First-principles data

| compound | symmetry | system | theory | remark | result | experimental value |
|---|---|---|---|---|---|---|
| neutral hydrolysis of the Si–C bond of the SiC or SiCO model cluster Si(OH)3-CH2SiH3 in water | - | 4 further explicit waters, in pure water, an alternative to the lowest path found, dissociative path | r2SCAN-D4/SMD//B3LYP-D4 | this method missed its lab check; rough, as a constrained structure stands in for a saddle | largest free energy barrier at 25 °C measured from the reactants or any preceding minimum 177.7 kJ/mol | - |
| gaseous (hexafluoroacetylacetonato)(vinyltrimethylsilane)copper (Cu(hfac)(vtms)) | - | C atom (bonded to H, C, Si and Cu), isolated-molecule calculation | r2SCAN ΔSCF on r2SCAN+rVV10 geometries | its lab check passed, but lacked some of these elements | C 1s BE (vs. E_vac, one-point calibration to experiment) 290.15 eV; C 1s binding energy shift relative to C bonded to 4 H in gas-phase CH4 -0.69 eV; initial-state C 1s chemical shift referenced to C bonded to 4 H atoms in the free CH4 molecule 1.10 eV; final-state component ΔE_final of the C 1s shift from C bonded to 4 H in CH4 gas -1.79 eV | - |
| a-Al2O3 slab with 7.2 surface OH per nm² | - | reaction [C8H17S]* + MoCl5 → Cl* + [C8H17S]MoCl4 at a full inhibitor layer of 1-octanethiol (bound by OctSH + OH* → C8H17S* + H2O; 4.5 per nm²), less one molecule per cell,, 10 Pa gas pressure, 1.11 nm² cell | transition-state theory on rev-vdW-DF2//r2SCAN+rVV10 | not checked against measurements; from a constrained structure, not a true saddle; one patch of a glass that a learned potential made; the slab has a lower form; the true top may be higher; with estimated vibrations | Arrhenius parameter Ea for the rate constant from the adsorbed state at 400 °C 0.63 eV; log10(k/s⁻¹) from the adsorbed state at 400 °C 8.5; log10 of the fraction of impinging molecules that react at 400 °C -3.3 | - |
| wurtzite AlN with B on 6.25% of the cation sites | - | stress-free, one quasi-random Al45B3N48 cell | LDA | the same calculation in HSE06 missed its lab check | calculated band gap Eg (counting any defect levels) 4.45 eV | - |
| beta-Si3N4 | P63/m | V_N, 6h position of the nitrogen sublattice, defect charge +1, 1×10^20 defects per cm³, scattering by free carriers omitted, mean over crystal directions | r2SCAN + T-matrix and Boltzmann transport | this method missed its lab check on dopants that give free carriers; the defect's scattering is probably a little low; this method makes the pure crystal's conductivity far too high; a defect's relative effect may be much too large; a lower structure may have been missed; this charge state may not be the stable one | suppression of the phonon thermal conductivity at 300 K 57 % | - |
| monoclinic ZrO2 | P21/c | Al incorporated on the Zr sublattice (AlZr), q = -1, without scattering by free carriers, defect density 1e20 cm^-3, a < b < c setting | r2SCAN + T-matrix and Boltzmann transport | this method missed its lab check on dopants that give free carriers; the defect's scattering is probably a little low; the host's anharmonic force constants fit less well than usual | κph (∥ a, 300 K) 9.33 W/m-K; b-axis lattice thermal conductivity κ_lat at 300 K 10.7 W/m-K; lattice contribution to the thermal conductivity normal to both the a and b axes at 300 K 8.33 W/m-K | - |
| CoSi2(111) without adsorbates, its outer trilayer consisting of one Co plane between two Si planes | - | surface Co atom (bonded to 7 Si, and to Si of the adsorbate; 0.5 Å below the adsorbate-free surface's top heavy atom) beside reacted SiH3(NEt2) (split into C4H12NSi (on Co and Si) and H (on Co and Si)), coverage 0.91 × 10¹⁴ cm⁻² | PBEsol ΔSCF on r2SCAN+rVV10 geometries | its lab check passed, but had no case like this; its calibration, in a metal, may not carry over; other products may be lower | Co 2p3/2 binding energy (referenced to the Fermi level, calibrated to one measured line) 778.78 eV | - |
| trigonal Al2SrSi2 | P-3m1 | - | r²SCAN | - | unit cell dimension a 4.190 Å; lattice parameter c 7.444 Å | a = 4.19, c = 7.429 Å (trigonal CaAl2Si2-type, powder XRD) |